Calculated properties

SnI2 [P3m1], +1.12% shear strain between [0001] and [1-100]; rVV10; computed smallest direct gap 1.554 eV; vs lab value: SnI2 (layered 2H-PbI2 type (1T) monolayer, P-3m1): band gap 2.9 eV (monolayer, film, scanning tunnelling spectroscopy)
tetragonal CO2 [I-4m2, no. 119]; HSE06; computed smallest direct gap 10.44 eV
cubic CaZrF6 [Fm-3m], +2.4% biaxial strain in the (001) plane; AM05; computed smallest direct gap 6.790 eV
tetragonal ZnSnP2 [P-4m2, no. 115], (001) plane strained biaxially by +2%; PBEsol+D3; computed smallest direct gap 0.416 eV; vs lab value: unstrained ZnSnP2 (chalcopyrite, I-42d): band gap 1.6 eV